{"compound": "Cs2SrZn2Se4", "space_group": "C2/m", "system": "(110) surface, 12.2 Å film", "method": "HSE06", "theoretical direct band gap [eV]": 2.956}
{"compound": "Ga2CaSiN4(100) surface", "space_group": "I-42m", "system": "slab thickness = 12.3 Å", "method": "r2SCAN+rVV10", "theoretical direct band gap [eV]": 0.729}
{"compound": "ordered Mg0.2Hg0.4Zn0.4Se(100) surface", "space_group": "I-4m2", "system": "slab thickness = 6.2 Å", "method": "MS-B86bl", "theoretical direct band gap [eV]": 1.371}
{"compound": "IrPTe(010) surface", "space_group": "Pca21", "system": "slab thickness = 12.1 Å", "method": "GGA-PBEsol", "theoretical direct band gap [eV]": 0.684}
{"compound": "InGa3AsSb3", "space_group": "R3m", "system": "(11-20) surface, 8.6 Å film", "method": "HISS", "theoretical direct band gap [eV]": 1.664}
{"compound": "BaTeSe2(001) surface", "space_group": "C2/c", "system": "slab thickness = 7.2 Å", "method": "HSE06", "theoretical direct band gap [eV]": 1.256}
{"compound": "HgKSe", "system": "(001)-oriented film, around 7 Å in thickness, indices relative to the ordered structure's axes", "method": "r²SCAN", "theoretical direct band gap [eV]": 1.457}
{"compound": "Ga2SiS", "space_group": "I-42d", "system": "(110) surface, 11.7 Å film", "method": "PBEsol+D3(BJ)", "theoretical direct band gap [eV]": 1.079}
{"compound": "Nb2Sn2PtS10", "space_group": "Cm", "method": "HISS", "theoretical direct band gap [eV]": 0.531}
{"compound": "AuYbSb(10-10) surface", "space_group": "P63mc", "system": "slab thickness = 16.1 Å", "method": "r²SCAN", "remark": "doubtful: the gap is so narrow that the bands may be crossed or inverted; 4f levels left out", "theoretical direct band gap [eV]": 0.063}
{"compound": "PbMgSSe(11-20) surface", "space_group": "P-6m2", "system": "slab thickness = 4.0 Å", "method": "LDA", "theoretical direct band gap [eV]": 1.899}
{"compound": "InSc2N3(001) surface", "space_group": "Cmcm", "system": "slab thickness = 4.5 Å", "method": "r2SCAN+D3(BJ)-ATM", "theoretical direct band gap [eV]": 1.857}
{"compound": "Ag2SrTe2", "space_group": "P-3m1", "method": "HSE06", "theoretical direct band gap [eV]": 1.717}
{"compound": "Ag2SnSe3", "space_group": "Cmc21", "system": "(010) surface, 3.7 Å film", "method": "HSEsol", "theoretical direct band gap [eV]": 1.839}
{"compound": "Ag2GeS2Se", "space_group": "Cmc21", "method": "GGA-PBEsol", "theoretical direct band gap [eV]": 0.309}
{"compound": "Ti2RuNiSb2", "space_group": "I-42d", "system": "(110) surface, 6.3 Å film", "method": "HSE06", "theoretical direct band gap [eV]": 0.509}
{"compound": "Al2BAs3", "space_group": "I-4m2", "system": "(100) surface, 7.5 Å film", "method": "HSE06", "theoretical direct band gap [eV]": 1.557}
{"compound": "Rb2AgCl7", "space_group": "C2/m", "system": "(010) surface, 10.3 Å film", "method": "HSE06", "theoretical direct band gap [eV]": 1.669}
{"compound": "B2NP", "space_group": "R3m", "method": "HSE06", "theoretical direct band gap [eV]": 2.301}
{"compound": "Sb4S3Se3", "space_group": "Pmc21", "system": "sheet, 1 layer", "method": "HSE06@PBE", "theoretical direct band gap [eV]": 1.876, "expt.": "Sb4S3Se3 (alloy, Pnma): band gap = 1.33 eV (nanostructure, optical absorption)"}
{"compound": "La3NPBi(010) surface", "space_group": "P21/m", "system": "slab thickness = 6.5 Å", "method": "HSE06", "theoretical direct band gap [eV]": 0.348}
{"compound": "AlCsTe2(001) surface", "space_group": "C2/c", "system": "slab thickness = 11.9 Å", "method": "sX-LDA", "theoretical direct band gap [eV]": 2.635}
{"compound": "ordered InP0.5As0.5(100) surface", "space_group": "Pca21", "system": "slab thickness = 10.9 Å", "method": "HSE06", "theoretical direct band gap [eV]": 1.107}
{"compound": "Mo3Ti2S10", "space_group": "Cm", "system": "2D sheet, 1L", "method": "HSE06+D3(BJ)", "remark": "doubtful: the gap is so narrow that the bands may be crossed or inverted", "theoretical direct band gap [eV]": 0.097}
{"compound": "Ag2S3", "space_group": "Fdd2", "system": "(100) surface, 15.0 Å film", "method": "mBEEF", "theoretical direct band gap [eV]": 1.377}
{"compound": "ordered Cs0.2Rb0.8Br(100) surface", "space_group": "I4/mmm", "system": "slab thickness = 9.8 Å", "method": "r²SCAN", "theoretical direct band gap [eV]": 4.437}
{"compound": "CaB2C2", "space_group": "I4/mcm", "method": "r²SCAN", "theoretical direct band gap [eV]": 1.034}
{"compound": "ordered Ga0.4Al0.6As0.6Sb0.4", "space_group": "Imm2", "method": "optB86b-vdW", "theoretical direct band gap [eV]": 0.673}
{"compound": "CdLiRbS2", "space_group": "C2/m", "method": "HSE06", "theoretical direct band gap [eV]": 2.915}
{"compound": "As2O3", "space_group": "C2", "system": "2D sheet, 2 layers thick", "method": "HSE06+D3", "theoretical direct band gap [eV]": 5.400, "expt.": "bulk As2O3 (monoclinic, P21/c): band gap = 4.0 eV"}
{"compound": "Zn3SeTe2(010) surface", "space_group": "Cc", "system": "slab thickness = 18.8 Å", "method": "GGA-PBEsol", "theoretical direct band gap [eV]": 1.429}
{"compound": "MoSeTe", "space_group": "Imm2", "system": "sheet, 1 layer", "method": "LDA", "theoretical direct band gap [eV]": 1.187}